Simulation summary

Calculations on bcc cobalt with MACE-MPA-0 (machine-learned potential) yield a V/N of 11.1 Å3/atom. In experiments on Co (Fm-3m), the volume is 11.13 Å³/atom (291 K, diffraction).
Calculations on InGaSb2 (P3m1) with LAK (remark: doubtful: it includes the strain energy of another functional's geometry) yield a formation enthalpy of -0.25 eV per atom.